[r²SCAN] Ti2VW in F-43m, cubic, (210) facet: surface formation energy = 2.34 J m-2
[r2SCAN+rVV10] Ag2Ru3Te6S in Pmn21: total magnetic moment per atom = 0.00 Bohr magnetons per atom
[r²SCAN] C2LiO2Ti3 in R-3m, rhombohedral: theoretical density = 4.45 g/cm3, decomposition energy (negative if stable) = -6 meV atom⁻¹, E_coh = 6.53 eV per atom, density of states at the Fermi level = 0.14 per eV per atom
[Boltzmann equation in r2SCAN] ZrSiO4 in I41/amd, temperature: 300: isotropic average of the lattice thermal conductivity tensor at room temperature (Boltzmann transport, r2SCAN meta-GGA) = 21.52 W/(m K), lattice thermal conductivity along the least conductive direction at room temperature (r2SCAN) = 20.2 W/(m K), r2SCAN Boltzmann-transport lattice thermal conductivity anisotropy (highest/lowest direction) at room temperature = 1.19, average phonon linewidth-to-frequency ratio at room temperature from the Boltzmann transport equation with r2SCAN = 0.89 %, relative coherence contribution to the lattice thermal conductivity at room temperature (BTE, r2SCAN) = 1.67 % [experiment: thermal conductivity 5.02 W/(m K) (zircon, ceramic, 298 K)]
[Boltzmann equation in r2SCAN+rVV10, with S's mass set to 79] SnSeS in P-3m1, temperature: 300, mass of: S, mass: 79.0: relative coherence contribution to the lattice thermal conductivity at room temperature (BTE, r2SCAN, one element's mass changed) = 1.61 %, 4-phonon to total scattering rate ratio τ_4ph⁻¹/τ_tot⁻¹ for heat-carrying modes with one element's mass rescaled (phonon BTE, r2SCAN, 300 K) = 4.4 %, mean free path above which phonons carry half of the heat at room temperature (Boltzmann transport equation, r²SCAN, altered mass for one element) = 33.8 nm, κph,a (300 K, r2SCAN BTE, modified mass for one atomic species) = 10.39 W/(m K), b-direction κph at room temperature from the Peierls–Boltzmann equation at the r²SCAN level, with one element assigned a different atomic mass = 10.39 W/(m K), lattice thermal conductivity along the c axis at room temperature (BTE, r2SCAN, one element's mass modified) = 1.03 W/(m K)
[r²SCAN] Bi2SnS4 in Pnma: cell volume per atom = 26.4 Å³ per atom
[r²SCAN] CsCl-type osmium monosilicide: G = 147 GPa, Young's modulus = 383 GPa
[r²SCAN] V2CH in P3m1, trigonal: electrical resistivity at 300 K = 12.0 μΩ-cm
[r²SCAN] F4InTb in Cm, monoclinic: cell volume per atom = 16.9 Å³ per atom
[r²SCAN] Ba3SnTe in Pnma, orthorhombic: enthalpy of formation = -1.19 eV per atom
[r²SCAN] PbGa2Al2O7 in C2/c, temperature: 300: c-axis lattice thermal conductivity at room temperature from the Boltzmann transport equation with r2SCAN = 5.97 W/(m K)
[HSE] Ge4Hf4O20PbSr3 in C2, monoclinic: theoretical VBM–CBM gap = 5.27 eV
[Boltzmann equation in r2SCAN+U, with Co's mass set to 27] Al3CoO6 in R3, rhombohedral, temperature: 300, grain: 20, mass of: Co, mass: 27.0: orientation-averaged lattice thermal conductivity κ_lat with boundary scattering in 20 nm grains and a modified mass for one element (r²SCAN+U, BTE, T = 300 K) = 11.53 W/(m K)
[r2SCAN+rVV10] SnGeS2 in P21: cell volume per atom = 24.6 Å³ per atom
[HSE] B6N4O4Sr in C2/c, monoclinic: cell volume per atom = 10.8 Å³ per atom
[r²SCAN] GdAlNb2O6 in C2/m: cell volume per atom = 12.5 Å³ per atom
[GGA-PBEsol] Mg12N3Sc2 in P-3m1, trigonal: G = 31 GPa, Young's modulus = 79 GPa
[r²SCAN] VO2F in Cc: static εr = 29.6
[HSE] Tl2CdSiTe4 in I-42m: enthalpy of formation = -0.36 eV per atom
[r²SCAN] TiNb3 in R-3m: theoretical density = 7.62 g/cm3, E_coh = 5.97 eV per atom, density of states at the Fermi level = 1.349 per eV per atom
[r2SCAN+rVV10] Be2Se3Zn in Cc, monoclinic: total magnetic moment per atom = 0.00 Bohr magnetons per atom
[HSE] CrMoO6 in P21/c, monoclinic: theoretical VBM–CBM gap = 3.30 eV
[r2SCAN+rVV10] AlGaTe5 in Cm, monoclinic: theoretical density = 5.40 g/cm3, decomposition energy (negative if stable) = 5 meV atom⁻¹, E_coh = 3.09 eV per atom
[PBE0] lutetia in Amm2, orthorhombic: cell volume per atom = 16.3 Å³ per atom [experiment: Lu2O3 (I213): volume 14.02 Å³/atom (diffraction)]